Calculated properties

[r2SCAN] Na2RaSnSe4 [I-42m]: electron effective mass = 0.28 electron masses
[HSE06+BSE] AlNbO4 [I41md], +1.5% shear strain between [001] and [100]: binding energy of the lowest direct exciton = 0.616 eV, refractive index at 589 nm with excitons = 2.275
[HSE06] Ca4MgTe4S [Immm]: density = 4.098 g/cm³, mean distance to the nearest neighbour = 2.987 Å, lattice constant a = 4.283 Å, lattice constant b = 6.292 Å, lattice constant c = 21.86 Å, mean distance from S to its 6 nearest neighbours = 2.952 Å
[r2SCAN] Cu2InAlSeS3 [P1]: volume = 20.5 Å³ per atom
[r2SCAN+rVV10+SOC] AlSiTe3 [P-31m]: formation energy = -0.32 eV per atom
[r2SCAN] MgPd2Cu [P4/mmm]: volume = 14.3 Å³ per atom
[r2SCANh+SOC] Mg2Zn4Se3S2Te [P1]: volume = 23.6 Å³ per atom
[PBEsol] AgAuCuSbSe4 [I-4]: bulk modulus = 63 GPa
[PBEsol] MgCd2Zn2Se5 [R3m]: computed smallest direct gap = 0.907 eV
[EAM (force field)] Ni5Al [Cmmm], -1.5% uniaxial strain along [001]: energy relative to the unstrained cell = 0.570 meV/atom, uniaxial stress, positive in tension = -0.944 GPa
[PBEsol] Ga3AlAs3Sb [R3m], +3.6% shear strain between [0001] and [1-100]: computed band gap = 0.00 eV
[MACE-MPA-0 (machine-learned potential)] Ba2SiGeO6 [Fm-3m] (remark: without LO-TO splitting): highest zone-center phonon = 611 cm⁻¹
[PET-OMAD-S (machine-learned potential)] L10 TiAl: formation energy = -0.41 eV per atom; vs observed: formation enthalpy -72.7 kJ/mol
[HSE06] Mg3N2 [P63/mmc]: computed band gap = 2.52 eV; vs observed: Mg3N2 (anti-bixbyite, Ia-3): band gap 2.8 eV
[PBEsol] CsSr2O6I [R3]: volume = 17.8 Å³ per atom
[r2SCAN+D3(BJ)] N3Cl [Cmc21], at 4 GPa: volume = 13.8 Å³ per atom
[r2SCAN] LuNi2B2C [I4/mmm], +1.5% uniaxial strain along [001]: resistivity from phonons at 300 K (in the basal plane) = 46.73 μΩ cm, resistivity from phonons at 300 K (along c) = 45.93 μΩ cm, electron-phonon coupling constant λ = 1.252, electrons' mean free path at 300 K = 2.684 nm; vs observed: unstrained LuNi2B2C (I4/mmm): resistivity 46.8 μΩ cm (single crystal, in the basal plane, 295 K, in-plane resistivity), resistivity 36 μΩ cm (single crystal, 300 K, dc transport), electron–phonon coupling constant 1.14 (single crystal, by McMillan's formula, from Tc and the Debye temperature)
[r2SCAN] HfZr2C3 [P3m1], +0.8% biaxial strain in the (0001) plane (remark: without LO-TO splitting): highest zone-center phonon = 669 cm⁻¹
[BLYP] B3N2P [Imm2] (remark: doubtful): hole mass (harmonic mean over directions) = 0.431 m_e
[HSE06] InGa5Sb6 [P3m1]: computed smallest direct gap = 0.396 eV
[r2SCAN+D3(BJ)-ATM] Sr2BiI [R-3m]: volume = 40.5 Å³ per atom
[BEEF-vdW] BaLaNi2Ru2Ge4 [C222]: density of states within about 0.2 eV of the Fermi level = 0.660 states/eV per atom
[HSE12s] CaIr2SiGe [I4mm]: density of states within about 0.2 eV of the Fermi level = 0.211 states/eV per atom
[r2SCAN] Cr3FeAl4 [P4/mmm] (remark: not the ground state): transverse speed of sound in a polycrystal = 3.866 km/s, elastic Debye temperature = 536.6 K